DFT results

| crystal | symmetry | system | functional | valence band maximum below the vacuum level [eV] | measured |
|---|---|---|---|---|---|
| Sb2Se3 | Fdd2 | (110) surface, ending in SbSe over Se, from the bulk band edges | HSE06 hybrid DFT | 4.7 | Sb2Se3 (orthorhombic, Pbnm setting, Pnma): ionisation energy = 5.13 eV ((100) face, XPS valence band edge and secondary electron cut-off) |